monoclinic ordered Ta$_{0.2}$Nb$_{0.8}$N (space group C2/m), at p = 5 GPa by PBEsol → density of states within about 0.2 eV of the Fermi level 0.402 states/eV per atom
rock-salt VC, -1.6% biaxial strain parallel to (001) by LDA → calculated band gap 0.0 eV; vs expt.: unstrained VC (NaCl type, Fm-3m): band gap = 0 eV (a metal, no gap)
GaTaGe2 (space group P6_3mc) by r²SCAN → energy of formation 0.4 eV/atom
GaInPSb (space group Pmm2), +2% biaxial strain in the (001) plane, other dimensions held by r2SCAN0 (remark: doubtful: the run may have ended in a false, metastable or unconverged electronic or spin state) → calculated band gap 0.3 eV
tetragonal GeZnO$_{2}$ (space group P$\bar{4}$m2) by PBE → volume 14 Å³/atom
hexagonal BiMn (space group P6$_{3}$/mmc) by PBEsol → volume 22 Å³/atom; vs expt.: volume = 24.50 Å³/atom (diffraction)
WSiC2 (space group Cm) by PBEsol (remark: doubtful: the average over energy may be far from the value at the Fermi level itself, and can even change the other way) → density of states within about 0.4 eV of the Fermi level 0.344 states/eV per atom
monoclinic Sn$_{3}$VS$_{6}$Se$_{2}$ (space group P2/m), +0.8% biaxial strain parallel to (001) by LDA → density of states within about 0.4 eV of the Fermi level 0.384 states/eV per atom, spin polarisation near the Fermi level 40.21 %, largest spin moment on one atom 0.838 μB
monoclinic PtHfSe$_{4}$ (space group P2/m), at p = 8 GPa by optB88-vdW (remark: doubtful) → density of states within about 0.2 eV of the Fermi level 0.117 states/eV per atom
hexagonal Bi$_{2}$ZnCdK$_{2}$ (space group P$\bar{6}$m2) by PBEsol → energy of formation -0.2 eV/atom
tetragonal WCaBa$_{2}$S$_{6}$ (space group I4/m) by PBEsol → energy of formation -1.4 eV/atom
cubic Ba (space group Fm$\bar{3}$m) by r2SCAN+D4 → volume 66 Å³/atom; vs expt.: Ba (Im-3m): volume = 63.44 Å³/atom (300 K, diffraction)